Computed values

With PET-OMAD-S (machine-learned potential), we obtain for hexagonal ScTi5 (#189) a volume of 17.7 Å³ per atom.
With hybrid DFT (HSE06), we obtain for hexagonal NbAu2 (#191) a volume of 17.1 Å³ per atom. Experimentally, it has a volume of 16.89 Å³/atom (diffraction).
With MACE-MPA-0 (machine-learned potential), we obtain for rhombohedral CaBi2HfO6 (#146) a volume of 15.4 Å³ per atom.
Calculations on cubic ScPdPtSn (#216) with r²SCAN+SOC yield a volume of 17.5 Å³ per atom.
With r²SCAN+D4, we obtain for monoclinic In2O3 (#12) (uniaxial [100] strain of -1.5%) a volume of 12.1 Å³ per atom. Measurements on unstrained In2O3 (R-3c) find a volume of 12.61 Å³/atom (diffraction).
Calculations on monoclinic ordered LuTa0.5Nb0.5Se4 (#5) with N12 yield a volume of 23.3 Å³ per atom.
With SevenNet-l3i5 (machine-learned potential), we obtain for monoclinic ordered Cd0.6Zn0.4Se0.2S0.6Te0.2 (#8) a volume of 26.0 Å³ per atom.
Calculations on monoclinic Cu3BiTe4 (#12) with PET-OMAD-S (machine-learned potential) yield a volume of 23.7 Å³ per atom.
Calculations on tetragonal Pb4MgS3Se2 (#107) with DFT (r2SCAN) yield a volume of 26.4 Å³ per atom.
Calculations on tetragonal ZrAgGa2 (#123) with DFT-PBEsol yield a volume of 17.1 Å³ per atom.
With optB86b-vdW, we obtain for orthorhombic PtNiGeSi (#31) a volume of 14.5 Å³ per atom.
Calculations on tetragonal EuMnCoP2 (#119) with DFT-PBEsol yield a volume of 14.5 Å³ per atom.